crystal	symmetry	case	theory	remark	result	experiment
GeSbAsSe5	P212121, no. 19	-	r²SCAN+rVV10	-	volume 26.6 Å³/atom	-
Li2BeCl4	I-42m, no. 121	-	r2SCAN meta-GGA	-	formation energy -1.90 eV/atom	Li2BeCl4 (phase not stated): formation enthalpy = -1320 kJ/mol, or -1.9544 eV/atom (298 K)
KMn2AsTe(103) surface	I4mm, no. 107	-	r²SCAN+rVV10	-	surface energy 0.56 J/m2	-
Cr3Mn2	P-421m	(101) surface	r²SCAN+rVV10	-	surface energy 2.17 J/m2	-
Cu3MoO3	P4mm, no. 99	-	r2SCAN meta-GGA	-	theoretical band gap 0.00 eV	-
BiSc2F3	P4/nmm	-	r²SCAN+rVV10	-	volume 15.2 Å³/atom	-
VFe4Co	P4/mmm, no. 123	-	r2SCAN meta-GGA	-	volume 11.8 Å³/atom	-
LiPN2	Pca21, no. 29	-	r2SCAN meta-GGA	-	bulk modulus 144 GPa	-
Ni3PdP2	P-62m	(0001) surface, no spin	r2SCAN meta-GGA	-	surface energy 1.17 J/m2	-
Sr2Mn3ZnGe4	P-4m2	-	r2SCAN meta-GGA	-	magnetic moment 0.39 μB/atom	-
MnCo2B2	P-3m1, no. 164	-	r2SCAN meta-GGA	-	density 6.70 g/cm³; energy above competing phases 311 meV/atom; cohesive energy 5.04 eV/atom; states at Fermi level 0.41 per eV per atom	-
ScPS4	C2/c, no. 15	-	HSE06 hybrid DFT	-	theoretical least direct gap 3.06 eV	-
Cs2VO(SO4)2	Cc, no. 9	-	r²SCAN+U+rVV10	-	shear modulus 18 GPa; Young's modulus 47 GPa	-
LiGdCl2	P63/mmc	-	r2SCAN meta-GGA	-	shear modulus 31 GPa; Young's modulus 75 GPa	-
YCuS2	Pnma, no. 62	-	r2SCAN meta-GGA	-	volume 20.7 Å³/atom	volume = 21.06 Å³/atom (diffraction)
ThCoSn	P-62m, no. 189	-	PBEsol with the coupling to phonons	-	Sommerfeld coefficient γ 1.99 mJ/(mol K²)	-
full-Heusler Fe2TaAl	Fm-3m, no. 225	-	r2SCAN meta-GGA	-	density 10.52 g/cm³; energy above competing phases -36 meV/atom; cohesive energy 5.51 eV/atom	-
CoAgGe	I4/mmm	-	r2SCAN meta-GGA	-	theoretical band gap 0.00 eV	-
SrMg2Sb2	P-3m1, no. 164	-	r2SCAN meta-GGA	-	formation energy -0.94 eV/atom	-
Ta3N4	C2/c, no. 15	-	r2SCAN meta-GGA	-	magnetic moment 0.00 μB/atom	-
Sr3Y2P4	Pnnm	-	r2SCAN meta-GGA	-	theoretical least direct gap 1.63 eV	-
Mn2WF7	C2, no. 5	-	r²SCAN+U	-	magnetic moment 0.00 μB/atom	-
Ca3Zn2S5	Pnma	(101) surface	r2SCAN meta-GGA	-	surface energy 1.16 J/m2	-
CrP2N5	P1, no. 1	-	r²SCAN+rVV10	the magnetic order is undecided	magnetic moment 0.38 μB/atom	-
NaMnAlO3	R3m, no. 160	-	r²SCAN+U	-	gain of a spin spiral over the lowest collinear order 28.5 meV per magnetic atom; twist of the spin spiral 406 ° per nm; period of the spin spiral 9 Å; angle from collinear of the spiral's nearest spins that turn 60 °	-
TiNb4Se8	P63/mmc, no. 194	-	r²SCAN+rVV10	-	volume 20.6 Å³/atom	-
CuSiO3	Pmc21, no. 26	-	r²SCAN+U	-	magnetic moment 0.00 μB/atom	-
Mn2PN3	Cmc21, no. 36	-	r2SCAN meta-GGA	-	magnetic moment 0.00 μB/atom	-
Ca3N2	R-3c, no. 167	-	r2SCAN meta-GGA	-	shear modulus 41 GPa; Young's modulus 105 GPa	-
BaCoO2	I-42d, no. 122	-	r2SCAN meta-GGA	-	bulk modulus 97 GPa	-
Hg3(BH4)2Te2	I213, no. 199	-	HSE06 hybrid DFT	-	theoretical band gap 3.38 eV	-
Ba2AgTaO5	Cmcm, no. 63	-	r2SCAN meta-GGA	-	theoretical band gap 1.88 eV	-